First-principles data

Task: estimate the r2SCAN+rVV10 result for C₈H₆BrN₃O₂ in P1̄, #2 (-1.2% biaxial strain in the (001) plane).
Answer: directionally averaged hole effective mass (harmonic mean) 2.638 m_e, E_strained − E_unstrained 0.388 meV/atom and mean in-plane stress σ_∥ (positive = tensile) -0.497 GPa

Task: estimate the PET-OMat-S (machine-learned potential) result for YIn₂Ga₆ in P6/mmm, #191.
Answer: modulus of rigidity (Hill average) 9.84 GPa, Hill-averaged Young's modulus 27.61 GPa, stiffness matrix element C11 70.63 GPa, stiffness matrix element C12 51.06 GPa, stiffness matrix element C13 34.02 GPa and stiffness matrix element C33 57.34 GPa

Q: What does PBEsol give for VPd5Te in P4/mmm (-0.75% uniaxial strain along [001])?
A: The N(E) within ~0.4 eV of E_F is 0.902 states/eV per atom, the maximum site-projected spin moment is 1.577 Bohr magnetons, the E_strained − E_unstrained is 0.345 meV/atom and the uniaxial stress (tension positive) is -0.699 GPa.

Q: What does PBEsol give for Pd2Cu2Sn in C2/m (+1% biaxial strain in the (001) plane)?
A: The optical reflectivity at a wavelength of 589 nm is 56.38 %, the 589 nm refractive index is 1.789, the imaginary part of the refractive index at 589 nm is 2.937, the 193 nm refractive index is 1.573 and the imaginary part of the refractive index at 193 nm is 1.801.

Q: What does LAK give for MgSc₂Ge₂ in P4/mbm, #127 (remark: doubtful: it includes the strain energy of another functional's geometry)?
A: The ΔE_f is -0.66 eV per atom.

Q: What does LAK give for Al₃BAs₃Sb in Amm2, #38?
A: The ΔE_f is -0.26 eV per atom.

Task: estimate the PET-OMAD-S (machine-learned potential) result for ZnLuAlSe4 in I-4 (at 4 GPa).
Answer: atomic volume 21.5 A^3/atom

Task: estimate the LDA result for M-carbon (C) in C2/m.
Answer: lowest optical-branch frequency at the BZ center (negative for an imaginary mode) 483.6 cm-1

Task: estimate the LAK result for CaLaIr₃Rh in R3̄m, #166 (remark: doubtful: it includes the strain energy of another functional's geometry).
Answer: ΔE_f -0.67 eV per atom

Task: estimate the HSE06 result for CoAgSb₆ in R3̄, #148.
Answer: lowest optical-branch frequency at the BZ center (negative for an imaginary mode) 37.24 cm-1

Q: What does MS0 give for LiBSe₂ in I4̄2d, #122 (-0.5% uniaxial strain along [001])?
A: The atomic volume is 17.6 A^3/atom.

Task: estimate the MACE-MPA-0 (machine-learned potential) result for HfHgGa₂ in P4/mmm, #123.
Answer: ΔE_f -0.23 eV per atom

Q: What does r2SCAN give for CdPb₄S₅ in I4/mmm, #139 (+2% uniaxial strain along [100])?
A: The computed E_g (direct) is 1.094 eV.

Task: estimate the PBEsol result for MAX-phase Mo₂GaC.
Answer: N(E) within ~0.2 eV of E_F 0.557 states/eV per atom

Q: What does HSE06 give for Sn₂Pb₁₃Si in P3m1, #156 (remark: doubtful: it includes the strain energy of another functional's geometry)?
A: The ΔE_f is 0.28 eV per atom.

Task: estimate the HSE06+D3 result for C₁₀H₈N₂ in P2₁/c, #14.
Answer: shortest N–neighbor distance in the first coordination shell 1.169 angstrom and longest N bond length in the first coordination shell 1.169 angstrom

Q: What does PBEsol give for Pb₄CdSe₂Te₃ in I4mm, #107 (remark: without LO-TO splitting)?
A: The highest phonon wavenumber at q = 0 (without LO–TO splitting) is 135 cm-1.

Q: What does PBEsol+SOC give for TiNiCo2 in P4/mmm (at 2.5 GPa)?
A: The N(E) within ~0.2 eV of E_F is 0.980 states/eV per atom, the maximum site-projected spin moment is 0.845 Bohr magnetons and the largest orbital moment magnitude on any atom is 0.046 Bohr magnetons.

Q: What does LDA give for ZrTaSTe₃ in P3m1, #156 (-1.5% biaxial strain in the (0001) plane)?
A: The N(E) within ~0.2 eV of E_F is 0.652 states/eV per atom.

Q: What does PBEsol give for Y₂N₃ in P3̄m1, #164?
A: The atomic volume is 13.9 A^3/atom.

Task: estimate the rVV10 result for Cu₂RhI₆ in R3̄, #148 (remark: without LO-TO splitting).
Answer: highest phonon wavenumber at q = 0 (without LO–TO splitting) 189 cm-1

Q: What does LDA give for PbHfO₃ (lead hafnate) in Ima2, #46 (+4.5% shear strain between [001] and [010])?
A: The computed E_g (direct) is 2.073 eV.
In experiments on unstrained PbHfO3 (perovskite, Pbam), the band gap is 3.4 eV (optical measurement).

Task: estimate the HSE06 result for BaNa₂GeSSe₃ in P1, #1.
Answer: computed E_g (direct) 2.803 eV and directionally averaged hole effective mass (harmonic mean) 0.986 m_e

Q: What does PBEsol give for HfZrTi2Mn2Ru2 in P-4m2 (remark: doubtful)?
A: The spin polarisation near the Fermi level is -30.14 %.

Q: What does LAK give for CdSiAs2 in Amm2?
A: The computed bandgap energy is 0.00 eV.
Experimentally, CdSiAs2 (chalcopyrite, I-42d) has a band gap of 1.55 eV.

Q: What does PBEsol give for HfZrO₂Se₂ in Pmm2, #25?
A: The effective mass of electrons is 0.21 m_e.

Q: What does r2SCAN give for MoPdNi₂Ge₂ in P4mm, #99 (+5.4% shear strain between [110] and [001])?
A: The nearest-neighbor distance averaged over all atoms is 2.414 angstrom, the shortest Ge–neighbor distance in the first coordination shell is 2.359 angstrom and the longest Ge bond length in the first coordination shell is 2.660 angstrom.

Task: estimate the LDA result for CaReF6 in R-3 (-1.6% uniaxial strain along [0001]).
Answer: maximum site-projected spin moment 2.159 Bohr magnetons

Task: estimate the PET-OMat-S (machine-learned potential) result for Sr₂FeTaO₆ in P4/mmm, #123 (+1% biaxial strain in the (001) plane).
Answer: E_strained − E_unstrained 2.715 meV/atom and mean in-plane stress σ_∥ (positive = tensile) 3.271 GPa

Task: estimate the rev-vdW-DF2 result for SnO (tin monoxide) in Pmn2₁, #31 (-0.5% biaxial strain in the (100) plane).
Answer: effective mass of electrons 0.33 m_e

Task: estimate the HSE06 result for open-framework silicon (Si24) (+2.25% shear strain between [010] and [100]).
Answer: computed E_g (direct) 1.112 eV, E_strained − E_unstrained 1.855 meV/atom and shear stress 1.222 GPa
In experiments on unstrained Si (Cmcm), the smallest direct gap is 1.39 eV (powder, optical absorption edge).

Q: What does HSE06 give for Ba2Pb4HfO8 in I4/mmm (at 3 GPa)?
A: The computed E_g (direct) is 1.761 eV.